Calculations on AlN (No. 136) with B3PW91 yield a calculated smallest direct gap of 5.616 eV. Experimentally, AlN (F-43m) has a smallest direct gap of 5.93 eV (film, spectroscopic ellipsometry). With BEEF-vdW, we obtain for Cd3Hg2Se2Te3 (R3m) an energy of formation of -0.33 eV per atom. Calculations on ZrAgGa (No. 12) with DFT-HSE06 yield a volume of 18.5 Å³ per atom. Calculations on NbCu₅ (No. 65) with MACE-MPA-0 (machine-learned potential) yield a bulk modulus of 157 GPa.